Simulation summary

Calculations on tetragonal MnCo$_{5}$Ga$_{2}$ [I4/mmm] (biaxially strained by -2% in the (110) plane) with DFT (PBEsol) yield a unit cell dimension a of 4.037 Å, a unit-cell parameter c of 11.04 Å, a mass density of 9.035 g/cm³, a nearest-neighbor distance averaged over all atoms of 2.433 Å, a minimum first-shell coordination distance d$_{min}$ of Ga of 2.466 Å and a distance from Ga to its farthest first-shell neighbor of 2.473 Å.
Calculations on hexagonal Co$_{5}$Al [P$\bar{6}$2m] (biaxially strained by +1% in the (0001) plane) with DFT (PBEsol) yield a unit cell dimension a of 4.337 Å, a unit-cell parameter c of 3.998 Å, a mass density of 8.203 g/cm³, a nearest-neighbor distance averaged over all atoms of 2.462 Å, a minimum first-shell coordination distance d$_{min}$ of Al of 2.486 Å and a distance from Al to its farthest first-shell neighbor of 2.504 Å.
Calculations on La2OSeF2 [R-3m] (at 8 GPa) with DFT (r2SCAN) yield a unit cell dimension a of 4.064 Å, a unit-cell parameter c of 43.34 Å, a mass density of 6.604 g/cm³, a nearest-neighbor distance averaged over all atoms of 2.479 Å, a minimum first-shell coordination distance d$_{min}$ of F of 2.356 Å and a distance from F to its farthest first-shell neighbor of 2.681 Å. When La2OSeF2 (R-3m) at ambient pressure is measured, a = 4.181, c = 44.782 Å (single crystal, single-crystal X-ray diffraction).
Calculations on monoclinic C$_{4}$H$_{2}$N$_{2}$O$_{4}$ [P2$_{1}$/c] (at 6 gigapascals) with r²SCAN+D3(BJ) yield a unit cell dimension a of 4.745 Å, a cell length b of 8.291 Å, a unit-cell parameter c of 6.053 Å, a mass density of 2.392 g/cm³, a nearest-neighbor distance averaged over all atoms of 1.152 Å and a minimum first-shell coordination distance d$_{min}$ of C of 1.210 Å. Experimentally, C4H2N2O4 (P21/c) has a = 5.163 Å (single crystal, 293 K, single-crystal X-ray diffraction, on the paper's own axes).
With DFT (r2SCAN), we obtain for InGa3AlSb5 [Cm] (-1.5% uniaxial strain along [1-100]) a unit cell dimension a of 7.512 Å, a cell length b of 4.425 Å, a unit-cell parameter c of 18.20 Å, a mass density of 5.315 g/cm³, a nearest-neighbor distance averaged over all atoms of 2.670 Å and a minimum first-shell coordination distance d$_{min}$ of In of 2.756 Å.
With DFT (PBEsol), we obtain for tetragonal CrCo$_{4}$Ga$_{3}$ [P4/mmm] (at 16 gigapascals) a unit cell dimension a of 2.779 Å, a unit-cell parameter c of 11.04 Å, a mass density of 9.672 g/cm³, a nearest-neighbor distance averaged over all atoms of 2.395 Å, a minimum first-shell coordination distance d$_{min}$ of Cr of 2.373 Å and a distance from Cr to its farthest first-shell neighbor of 2.373 Å.
Calculations on monoclinic CaTaO$_{2}$ [C2/m] with DFT (r2SCAN) yield a unit cell dimension a of 5.276 Å, a cell length b of 3.034 Å, a unit-cell parameter c of 6.139 Å, a mass density of 8.917 g/cm³, a nearest-neighbor distance averaged over all atoms of 2.281 Å and a lattice angle β of the conventional cell of 106.5 deg.
Calculations on monoclinic ordered YAuSi$_{0.25}$Ge$_{0.75}$ [Cm] (biaxially strained by -1.2% in the (010) plane) with DFT (r2SCAN) yield a unit cell dimension a of 16.62 Å, a cell length b of 4.429 Å, a unit-cell parameter c of 7.506 Å, a mass density of 9.361 g/cm³, a nearest-neighbor distance averaged over all atoms of 2.694 Å and a minimum first-shell coordination distance d$_{min}$ of Si of 2.509 Å.